Computed values

| Formula | Space group | Functional | a [Å] | Unit cell dimension b [Å] | c-axis lattice parameter [Å] | Crystal density [g/cm³] | Mean NN distance [Å] | Shortest Ta nearest-neighbour distance [Å] | observed |
|---|---|---|---|---|---|---|---|---|---|
| B4 Ta3 | Immm, orthorhombic | DFT-r2SCAN | 3.136 | 3.289 | 14.02 | 13.46 | 2.065 | 2.362 | a = 3.133 Å (on the paper's own axes), density 13.6 g/cm³ (Nb3B4 type, X-ray) |